Calculated properties

compound	symmetry	system	method	calculated largest gap near EF [eV]	calculated energy gap between occupied and unoccupied states [eV]	experimental value
MoSTe	Pnma	Bi_Te defect, 1 in 8	HSE06+D3(BJ)	0.354	0.000	-
ordered Ga0.4Al0.6N	I4/mmm	In_Al defect (site 1 of 2), 1 in 15	DFT-HSE06	3.177	3.177	Ga0.4Al0.6N (alloy, P63mc): band gap 5.0 eV (film, 10 K, band-edge photoluminescence peak)